GGA-PBEsol predicts that Na3HF2 (Immm) has an E_form of -1.87 eV per atom. r²SCAN gives Zr2N (P42/mnm) (on the lattice of Ti2N) a D(E) averaged from about 0.2 eV below to about 0.2 eV above EF of 0.502 states/eV per atom, an unscreened plasma energy averaged over polarisation directions of 5.612 eV, a basal-plane Drude plasma energy ħω_p of 4.992 eV, a ħω_p,c of 6.681 eV, a ρ0λ averaged over transport directions of 8.862 10⁻¹⁶ Ω m² and a product of resistivity and electron mean free path in the ab plane of 10.96 10⁻¹⁶ Ω m². optB88-vdW gives Ga2AlAs3 (Cmc21) (remark: doubtful: it includes the strain energy of another functional's geometry) an E_form of -0.40 eV per atom. r²SCAN predicts that W3Co (Pm-3n) has a theoretical density of 17.20 g/cm3, an average nearest-neighbor distance ⟨dNN⟩ of 2.524 Å, a lattice constant a of 4.903 Å and an average nearest-neighbor distance around W (CN = 14) of 2.849 Å. SevenNet-0+D3(BJ) (machine-learned potential) predicts that Ag2Bi2O2SSe (P4mm) has a frequency of the lowest Γ-point optical mode (negative values denote imaginary frequencies) of 35.95 cm⁻¹. GGA-PBEsol predicts that MgSc2Sn (P4/mmm) has an E_form of -0.47 eV per atom. BLYP gives antifluorite Mg2C ((001) plane strained biaxially by +3%) a total energy per atom referenced to zero strain of 19.18 meV/atom and a mean biaxial stress (tension positive) of 6.989 GPa. PBEsol+SOC gives MgLaCu2 (Fm-3m) a calculated energy gap of 0.00 eV. GGA-PBEsol predicts that TaAl (P63/mmc) has a Debye temperature derived from elastic moduli of 399.9 K. GGA-PBEsol predicts that BaMg4Ga2Si (P4/mmm) has a frequency of the lowest Γ-point optical mode (negative values denote imaginary frequencies) of 85.30 cm⁻¹. GGA-PBEsol gives CsYSnCl6 (P312) ((0001) plane strained biaxially by -0.75%) a total energy per atom referenced to zero strain of 0.348 meV/atom and a mean biaxial stress (tension positive) of -0.201 GPa. r²SCAN gives Zr2Rh3Si (R-3m) a D(E) averaged from about 0.2 eV below to about 0.2 eV above EF of 0.543 states/eV per atom, an unscreened plasma energy averaged over polarisation directions of 4.596 eV, a basal-plane Drude plasma energy ħω_p of 3.692 eV, a ħω_p,c of 6.008 eV, a ρ0λ averaged over transport directions of 11.91 10⁻¹⁶ Ω m² and a product of resistivity and electron mean free path in the ab plane of 16.76 10⁻¹⁶ Ω m². HSE predicts that La2PtNiN (P4/mmm) has an E_form of -1.00 eV per atom. PET-MAD-S 1.6 (machine-learned potential) predicts that Zn2LaPtGa (I4mm) has a shear modulus (VRH average) of 19.20 GPa, an E_Hill of 53.83 GPa, an elastic stiffness constant C11 of 128.7 GPa, an elastic stiffness constant C12 of 57.09 GPa, an elastic stiffness constant C13 of 83.74 GPa and an elastic stiffness constant C33 of 121.3 GPa. GGA-PBEsol predicts that Cd3HgS2Se2 (R3m) ([0001]–[11-20] shear strain: +1.12%) (remark: without LO-TO splitting) has an ω_max(Γ) of 277 cm⁻¹. GGA-PBEsol gives Al2Ga2P2AsSb (Pmm2) (remark: doubtful) a static dielectric constant of 13.4. PET-OMAD-S (machine-learned potential) gives CdCu2Zn4 (I4/mmm) a B0 of 98 GPa. GGA-PBEsol gives LaZnAuAg (R3m) a frequency of the lowest Γ-point optical mode (negative values denote imaginary frequencies) of 58.88 cm⁻¹, a phonon contribution to the basal-plane electrical resistivity at 300 K of 37.76 uOhm cm, a phonon contribution to the c-axis resistivity at 300 K of 116.8 uOhm cm, a λep of 0.896 and an electron mean free path (EMFP) at 300 K of 2.614 nm. r²SCAN predicts that CaScSb (P4/nmm) has an E_form of -0.96 eV per atom. r²SCAN+D3(BJ)-ATM predicts that Hf2GeTiO8 (Cmm2) (lattice fixed to that of Hf2ZrTiO8) (remark: without LO-TO splitting) has an ω_max(Γ) of 740 cm⁻¹. PBEsol+DMFT predicts that Y2NiAg (Amm2) has a maximum dynamically screened moment of a d shell in the paramagnetic state of 0.054 μB, a max. instantaneous d moment of 0.997 μB and an effective mass enhancement of 1.068. SevenNet-0 (machine-learned potential) gives Sn3SbO4F3 (R3) an E_form of -1.68 eV per atom. SevenNet-l3i5+D3(BJ) (machine-learned potential) gives AlNbO4 (Cmmm) (remark: without LO-TO splitting) an ω_max(Γ) of 784 cm⁻¹. PET-MAD-S 1.6 (machine-learned potential) predicts that AgAuAl2S4 (I-4) has a Γ-point frequency of the computational cell's topmost phonon branch of 432.1 cm⁻¹. PET-OMat-S (machine-learned potential) predicts that BaGa (R-3m) (uniaxial strain ε = +3% along [11-20]) has a cell volume per atom of 41.3 A^3/atom. r²SCAN predicts that Pb2HgSeTe2 (P1) has an E_form of -0.40 eV per atom. GGA-PBEsol predicts that CdHfZn4 (P6/mmm) has an E_form of -0.16 eV per atom. r²SCAN predicts that SrAu (R-3m) has a frequency of the lowest Γ-point optical mode (negative values denote imaginary frequencies) of 35.46 cm⁻¹. rVV10 gives Hf2TaVS4Se4 (C2/m) a B0 of 37 GPa. r²SCAN predicts that Sc2In2AlN5 (R-3m) has a directionally averaged hole effective mass (harmonic mean) of 0.648 m_e. PET-MAD-S 1.6+D3(BJ) (machine-learned potential) predicts that RhF3 (R-3c) has a cell volume per atom of 11.6 A^3/atom. Experimentally, it has a volume of 11.64 Å³/atom (diffraction). MVS predicts that BiSb3S6 (Cm) (pressure: 0.5 GPa) has a calculated energy gap of 0.95 eV.